When double perovskite Ca2ScSbO6 is calculated with GGA-PBE, the volume is 12.5 Å³/atom.
We ran r²SCAN on Hf2MoRe3 intermetallic in Amm2 and found that its volume is 17.3 Å³/atom.
When the cesium sodium silver chloride Cs2NaAgCl6 in Fm-3m is calculated with r²SCAN+rVV10, the volume is 28.0 Å³/atom.
We ran r²SCAN on the lithium cadmium iridium oxide Li4CdIrO6 in C2 and found that its volume is 10.0 Å³/atom.
We ran r²SCAN+rVV10 on the hafnium zirconium iron antimonide Hf3Zr2FeSb3 in P-62m and found that its volume is 20.2 Å³/atom.
When ZrNiAl intermetallic in P-62m is calculated with GGA-PBE, the volume is 16.1 Å³/atom.
We ran r²SCAN on TaVAl intermetallic in Cmcm and found that its volume is 15.4 Å³/atom.
We ran HSEsol on RbTl4F5 in I4/mmm and found that its volume is 21.8 Å³/atom.
When Cs2P4O11 in C2 is calculated with r²SCAN, the volume is 17.7 Å³/atom.
When alpha-cristobalite GeO2 in P4_12_12 is calculated with r²SCAN, the volume is 14.7 Å³/atom. When GeO2 (P42/mnm) is measured, the volume is 9.22 Å³/atom (diffraction).
When the sodium zirconium sulfide Na2ZrS3 in C2/m is calculated with r²SCAN+D3, the volume is 20.5 Å³/atom.
When C3H2N2Cl12 in P1 is calculated with r²SCAN+D4, the volume is 22.0 Å³/atom.